PET-MAD-S 1.6 (machine-learned potential) predicts that Ta2NbWSe8 (P-1) has a volume of 22.1 Å³/atom.
DFT-LDA gives LiLaI4 (Pmc21) a density of 5.059 g/cm³, a mean distance to the nearest neighbour of 2.935 Å, a lattice constant a of 4.526 Å, a lattice constant b of 7.718 Å, a lattice constant c of 12.28 Å and a mean distance from the Li site to its 7 nearest neighbours of 3.122 Å.
rev-vdW-DF2 predicts that Hf2SSe3 (P3m1) has a density of 7.184 g/cm³, a mean distance to the nearest neighbour of 2.630 Å, a lattice constant a of 3.704 Å, a lattice constant c of 12.18 Å and a mean distance from the Hf site to its 6 nearest neighbours of 2.641 Å.
EAM (force field) predicts that AlCu (P4/mmm) (-0.75% strain applied along the [110] axis) (remark: doubtful: it relaxed to a cell whose proportions differ from the given one's by over 8%) has a volume of 12.6 Å³/atom. Experiment gives unstrained AlCu (C2/m) a volume of 14.03 Å³/atom (diffraction).
DFT (PBE) predicts that TeMoO6 (I4/m) has a mean electron effective mass of 0.32 m_e.
DFT (PBEsol) predicts that FeNi2Ge (P4/mmm) (+2% biaxial strain in (001), no Poisson relaxation) (remark: not the ground state) has a net magnetic moment of 0.61 μB/atom.
DFT (PBEsol) predicts that FePt3Ni2 (P2/m) (+1.6% biaxial strain in the (001) plane) has a longest distance from Pt to its first shell of neighbours of 2.721 Å and a strain normal to the (001) plane of -1.145 %.
PET-OMat-S (machine-learned potential) gives Ir5Ni (P-6m2) a bulk modulus of 311 GPa.
AM05 predicts that CrTaN2 (P4/mmm) (in the TiTaN2 lattice) has a net magnetic moment of 0.60 μB/atom.
DFT (PBEsol) gives KYTi2O6 (I-42m) a formation energy of -3.06 eV/atom.
DFT (r2SCAN) gives KMgScH6 (P-6m2) a volume of 10.2 Å³/atom.
DFT (PBE) predicts that chalcopyrite zinc tin arsenide (at 6 GPa) has a lattice constant a of 5.761 Å, a lattice constant c of 11.58 Å, a density of 5.769 g/cm³, a mean distance to the nearest neighbour of 2.458 Å, a shortest distance from Sn to its first shell of neighbours of 2.590 Å and a longest distance from Sn to its first shell of neighbours of 2.590 Å. As measured, ZnSnAs2 (chalcopyrite, I-42d) at ambient pressure has a = 5.851, c = 11.704 Å (298 K) and a density of 5.53 g/cm³ (pycnometric).
MACE-MPA-0 (machine-learned potential) gives Cu2InAlO5 (P63/mmc) an elastic constant C44 of 26.90 GPa, a Poisson's ratio (Hill average) of 0.409, a longitudinal speed of sound in a polycrystal of 5.788 km/s, a transverse speed of sound in a polycrystal of 2.275 km/s and an elastic Debye temperature of 338.9 K.
DFT (PBEsol) predicts that B4AlNSb4 (R3m) has a bulk modulus of 107 GPa.
PET-MAD-S 1.6 (machine-learned potential) gives CuBeAs (P63/mmc) a volume of 14.5 Å³/atom.
PET-OMat-S (machine-learned potential) predicts that TiHf2NbO8 (Cmm2) has a lowest optical phonon at the zone centre (negative if imaginary) of 95.75 cm⁻¹.
DFT (PBEsol) predicts that CsKAgInCl6 (I-4m2) has a calculated band gap of 0.77 eV.
DFT (PBE) predicts that TaNbCN (P3m1) (+0.5% biaxial strain in the (0001) plane) has a lattice constant a of 3.050 Å, a lattice constant c of 5.483 Å, a density of 11.27 g/cm³, a mean distance to the nearest neighbour of 2.220 Å, a shortest distance from C to its first shell of neighbours of 2.210 Å and a longest distance from C to its first shell of neighbours of 2.214 Å.
r2SCAN+rVV10 gives Ag3Pt3Si2 (Pmmm) a density of states within about 0.2 eV of the Fermi level of 0.466 states/eV per atom.
PBE+U predicts that SnSiO4 (F-43m) (remark: without LO-TO splitting) has a highest zone-center phonon frequency of 1061 cm-1.
RPBE predicts that an isolated sheet of CuCrO4 (copper chromate) (remark: doubtful) has a largest spin moment on one atom of 0.426 μB.
DFT (PBEsol) predicts that MgZnSiO4 (Imma) (under uniaxial strain of +2.4% in the [001] direction, other dimensions fixed) has a mean distance to the nearest neighbour of 1.794 Å, a shortest distance from O to its first shell of neighbours of 1.675 Å and a longest distance from O to its first shell of neighbours of 1.682 Å.
DFT (PBE) gives MnFePt6 (Fm-3m) a volume of 15.0 Å³/atom.
DFT (PBEsol) predicts that EuGaAl3 (I-4m2) (under biaxial strain of -2% in the (001) plane) (remark: doubtful) has a density of states within about 0.2 eV of the Fermi level of 0.378 states/eV per atom and a spin polarisation near the Fermi level of 29.55 %.